{"compound": "SnSiGe2", "space_group": "P-4m2", "method": "optB88-vdW", "remark": "doubtful: differences from other cells or methods may come from unequal k-meshes, smearings or other settings", "C44 [GPa]": 45.97}
{"compound": "bismuth scandium aluminum oxide (BiScAl2O6)", "space_group": "I-42m", "system": "at 4 GPa", "method": "PET-OMAD-S+D3(BJ) (machine-learned potential)", "volume per atom [A^3/atom]": 9.6}
{"compound": "SiGe2C", "space_group": "P-6m2", "method": "DFT (PBE)", "N(E) within ~0.2 eV of EF [states/eV per atom]": 0.284}
{"compound": "GeCS4", "space_group": "I-4", "method": "MACE-MPA-0 (machine-learned potential)", "C44 [GPa]": 20.75, "ν (Hill average)": 0.286, "longitudinal sound speed in the polycrystalline material [km s⁻¹]": 4.257, "shear sound speed (polycrystalline) [km s⁻¹]": 2.330, "Debye temperature ΘD from the average sound velocity [K]": 282.6}
{"compound": "rhombohedral BiAlO3", "space_group": "R3c", "method": "MACE-MPA-0 (machine-learned potential)", "ΔHf [eV per atom]": -2.23}
{"compound": "WZrS2Se2", "space_group": "Pm", "method": "r2SCAN+D3(BJ)", "N(E) within ~0.4 eV of EF [states/eV per atom]": 0.468}
{"compound": "SrMn3Pb6", "space_group": "Cmcm", "method": "DFT (PBE)", "net spin moment [μB/atom]": 0.96}
{"compound": "lead cadmium selenide (PbCdSe2)", "space_group": "R3m", "method": "DFT (r2SCAN)", "directionally averaged hole effective mass (harmonic mean) [mₑ]": 0.773}
{"compound": "aluminium niobate", "space_group": "P2_1/c", "method": "DFT (PBE)", "ΔHf [eV per atom]": -2.60}
{"compound": "Lu2AsPO8", "space_group": "I-4m2", "system": "(100) in-plane biaxial strain of +1.6%, no out-of-plane cell relaxation", "method": "DFT (PBE)", "computed direct band gap [eV]": 3.986}
{"compound": "Mn-Co-Ni compound MnCoNi", "space_group": "P3m1", "method": "DFT (PBEsol)", "remark": "doubtful", "N(E) within ~0.2 eV of EF [states/eV per atom]": 1.704, "Fermi velocity averaged over the Fermi surface [10⁵ m/s]": 2.494, "intraband plasma frequency ωp (isotropic average) [eV]": 6.014, "Drude ħω_p (ab-plane component) [eV]": 6.534, "Drude ħω_p (c-axis component) [eV]": 4.809, "bulk resistivity × MFP, directional mean [10⁻¹⁶ Ω m²]": 4.144}
{"compound": "tantalum tungsten molybdenum carbide (TaW2MoC4)", "space_group": "Amm2", "method": "DFT (r2SCAN)", "D_calc [g/cc]": 13.45, "mean nearest-neighbour distance [Å]": 2.207, "a-axis lattice constant [Å]": 2.846, "lattice constant b [Å]": 5.883, "unit-cell parameter c [Å]": 10.22, "mean C-site bond distance (CN = 6) [Å]": 2.218}
{"compound": "antifluorite disodium oxide", "system": "biaxially strained by +1.6% in the (110) plane", "method": "PET-OMat-S (machine-learned potential)", "volume per atom [A^3/atom]": 14.9, "measured": "unstrained Na2O (Fm-3m): volume = 14.25 Å³/atom (diffraction)"}
{"compound": "gallium aluminum selenide (GaAlSe3)", "space_group": "Imma", "method": "DFT (PBEsol)", "D_calc [g/cc]": 5.189, "mean nearest-neighbour distance [Å]": 2.445, "a-axis lattice constant [Å]": 6.902, "lattice constant b [Å]": 10.17, "unit-cell parameter c [Å]": 6.087, "mean first-shell distance at the Se site [Å]": 2.528}
{"compound": "ZrP2S6", "space_group": "Fdd2", "system": "biaxially strained by +1.2% in the (100) plane", "method": "PET-MAD-S 1.6 (machine-learned potential)", "volume per atom [A^3/atom]": 28.3}
{"compound": "strontium zirconium tin oxide (Sr2ZrSnO6)", "space_group": "Fm-3m", "system": "lattice fixed to that of Ba2ZrSnO6", "method": "DFT (PBEsol)", "ν (Hill average)": 0.244, "longitudinal sound speed in the polycrystalline material [km s⁻¹]": 6.641, "shear sound speed (polycrystalline) [km s⁻¹]": 3.863, "Debye temperature ΘD from the average sound velocity [K]": 525.6}
{"compound": "Sn2CGe", "space_group": "P-4m2", "method": "DFT (PBEsol)", "volume per atom [A^3/atom]": 21.5}
{"compound": "B2 MgAg", "system": "(111) in-plane biaxial strain of +1.5%, no out-of-plane cell relaxation", "method": "DFT (PBEsol)", "lowest Γ-point phonon frequency excluding acoustic modes (imaginary reported as negative) [cm-1]": 193.1}
{"compound": "BeCd2Te3", "space_group": "P3m1", "method": "PBE+D3", "volume per atom [A^3/atom]": 30.2}
{"compound": "scandium indium nitride (Sc4InN5)", "space_group": "C2/m", "system": "uniaxial strain ∥ [001]: -1.6%", "method": "DFT (PBEsol)", "strain energy [meV atom⁻¹]": 3.491, "σ_uniaxial (tensile > 0) [GPa]": -5.850}
{"compound": "α-nickel monosulfide", "space_group": "P6_3/mmc", "system": "biaxially strained by +2.4% in the (0001) plane", "method": "DFT (LDA)", "volume per atom [A^3/atom]": 12.8, "measured": "unstrained NiS (P63/mmc): volume = 13.71 Å³/atom (300 K, diffraction)"}
{"compound": "NGO", "space_group": "Pm-3m", "method": "DFT (PBE)", "volume per atom [A^3/atom]": 11.7, "measured": "NdGaO3 (Pnma): volume = 11.44 Å³/atom (diffraction)"}
{"compound": "Ca3MgF8", "space_group": "Cmmm", "system": "-2% biaxial strain in the (010) plane", "method": "DFT (PBEsol)", "computed direct band gap [eV]": 6.852}
{"compound": "Hf2V2Si3Ge", "space_group": "Pm", "system": "lattice fixed to that of Ti2V2Si3Ge", "method": "r2SCAN+rVV10", "N(E) within ~0.2 eV of EF [states/eV per atom]": 0.472}